Calculated properties

LDA+SOC predicts that SrRuP [P4/nmm, tetragonal] (-1.6% (001) biaxial strain) has an electronic density of states near the Fermi level (within about 0.2 eV) of 0.533 states/eV per atom.

DFT (r2SCAN) gives SrCaYAgSe4 [P2/m] (-0.8% biaxial strain in the (001) plane) a cell volume per atom of 26 Å³/atom.

PET-MAD-S 1.6 (machine-learned potential) gives MgPb4Se5 [Immm] a K0 of 49 GPa.

DFT (PBEsol) predicts that CsKScBiSe4 [P2/m] (remark: doubtful) has an effective mass of electrons of 0.37 m0.

DFT (PBEsol) predicts that Y2ScInN4 [P4/mmm] has a lowest zone-centre optic mode frequency (negative when imaginary) of -167.4 cm⁻¹.

DFT (PBEsol) predicts that ordered In0.4Ga0.2Al0.4N [I-4m2, tetragonal] (remark: without LO-TO splitting) has a highest optical phonon frequency at Γ of 712 cm⁻¹.

r²SCAN+D3(BJ) predicts that ordered In0.5Ga0.5SeI [Cm, monoclinic] (+0.75% (010) biaxial strain) has a longest In bond length in the first coordination shell of 2.690 angstrom and a relative change in the (010) interplanar spacing of -0.197 %.

r²SCANh predicts that yttrium arsenate [I41/a, tetragonal] (fixed ScAsO4 cell) has a theoretical Eg^dir of 6.857 eV.

HSE12 predicts that InGaS2 [R3m] (+0.5% uniaxial strain along [0001]) has a theoretical VBM–CBM gap of 2.4 eV.

r²SCAN+rVV10 predicts that Hf4RhIn [P4/mmm, tetragonal] ((001) in-plane biaxial strain of +2.4%, no out-of-plane cell relaxation) has an electronic density of states near the Fermi level (within about 0.2 eV) of 0.619 states/eV per atom.

SevenNet-0 (machine-learned potential) gives LaYCu2O4 [P-3m1] a K0 of 106 GPa.

hybrid DFT (HSE06) gives Mg5PdSn [P4/mmm, tetragonal] a ΔEf of -0.4 eV per atom.

DFT (r2SCAN) predicts that LuCoC2 [Amm2, orthorhombic] (under +0.75% shear between [001] and [010]) (remark: doubtful) has a ⟨vF⟩ of 2.514 10⁵ m/s.

PET-OMat-S (machine-learned potential) predicts that ordered AlP0.8As0.2 [I-4m2, tetragonal] (pressure: 4 GPa) has a κl,avg (300 K) of 41.21 W m-1 K-1, a lattice contribution to the thermal conductivity normal to the c axis at 300 K of 48.38 W m-1 K-1 and a mean κ_lat of the monoisotopic crystal at T = 300 K of 41.21 W m-1 K-1.

LAK gives V2Al3 [P4/m, tetragonal] a cell volume per atom of 15 Å³/atom.

PBEsol+D3 gives β-mercury sulfide [F-43m, cubic] (remark: doubtful: the differences between the cells may be largely numerical noise or rounding; without LO-TO splitting) a highest optical phonon frequency at Γ of 215 cm⁻¹. In experiments on HgS (F-43m), the highest zone-centre phonon is 177 cm⁻¹ (film, optical spectra).

PBE0-1/3+SOC gives cesium hexafluoroaurate [R-3m, rhombohedral] ((0001) in-plane biaxial strain of +1%, no out-of-plane cell relaxation) a theoretical VBM–CBM gap of 6.5 eV.

PET-OMAD-S (machine-learned potential) predicts that TaW2Ti [Pm, monoclinic] has a modulus of rigidity (Hill average) of 58.48 GPa, an E_Hill of 160.2 GPa, a νH of 0.370, a polycrystalline longitudinal sound velocity of 4.297 km/s, a transverse sound velocity vt of the polycrystalline aggregate of 1.952 km/s and a Debye temperature from elastic constants of 259.3 K.

r²SCAN+D3(BJ) gives InAlO3 [Cmc21, orthorhombic] (remark: without LO-TO splitting) a highest optical phonon frequency at Γ of 804 cm⁻¹.

hybrid DFT (HSE06) predicts that RbSbO2 [C2/c, monoclinic] has a theoretical VBM–CBM gap of 3.3 eV.

SG4 gives Zn2SnSe3S [Cm] an effective mass of electrons of 0.14 m0.

hybrid DFT (HSE06) gives ordered Mg0.4Zn0.4Cd0.2O [Cm, monoclinic] a polycrystalline longitudinal sound velocity of 6.116 km/s, a transverse sound velocity vt of the polycrystalline aggregate of 2.921 km/s and a Debye temperature from elastic constants of 419.8 K.

DFT (PBEsol) gives MgCd3O4 [P-43m] (+1.5% uniaxial strain along [110], other dimensions held) an E_strain of 1.545 meV per atom and a longitudinal stress in uniaxial tension (+) or compression (−) of 2.203 GPa.

r²SCAN+rVV10 gives PtCoCuAl2 [Cm, monoclinic] an electronic density of states near the Fermi level (within about 0.4 eV) of 0.641 states/eV per atom.

hybrid DFT (HSE06) gives InNiF6 [R-3, rhombohedral] (remark: doubtful: the run may have ended in a false, metastable or unconverged electronic or spin state) a theoretical VBM–CBM gap of 2.0 eV.

PET-OMat-S (machine-learned potential) predicts that LaLu2Zn [P4mm] (remark: without LO-TO splitting) has a highest optical phonon frequency at Γ of 129 cm⁻¹.

DFT (r2SCAN) gives ordered Zn1.5Cd0.5OS [C2, monoclinic] ((001) in-plane biaxial strain of +3%, no out-of-plane cell relaxation) an E_strain of 18.55 meV per atom and an avg. in-plane stress (+ = tension) of 5.715 GPa.

rVV10 predicts that W3Se4Te2 [P-3m1] (on the lattice of Zr3Se4Te2) has a lowest zone-centre optic mode frequency (negative when imaginary) of 11.30 cm⁻¹.

TM gives rutile hafnium oxide (-2% (001) biaxial strain) an E_strain of 12.53 meV per atom and an avg. in-plane stress (+ = tension) of -7.902 GPa.

PET-OMAD-S (machine-learned potential) predicts that TlSe-type In0.5Ga0.5Te has a ΔEf of -0.3 eV per atom.

DFT (LDA) gives lutetium orthovanadate [I41/a, tetragonal] (fixed ScVO4 cell) a theoretical Eg^dir of 2.516 eV. When LuVO4 (I41/amd) is measured, the optical gap is 3.76 eV (at an unstated temperature, by optical absorption, on a single crystal).

DFT (PBEsol) predicts that half-Heusler ZrNiGe (-1.5% (001) biaxial strain) has a lowest zone-centre optic mode frequency (negative when imaginary) of 212.4 cm⁻¹, a κl,avg (300 K) of 21.08 W m-1 K-1, a lattice contribution to the thermal conductivity normal to the c axis at 300 K of 21.30 W m-1 K-1, a lattice thermal conductivity in the c direction at 300 K of 20.63 W m-1 K-1 and a mean κ_lat of the monoisotopic crystal at T = 300 K of 24.32 W m-1 K-1.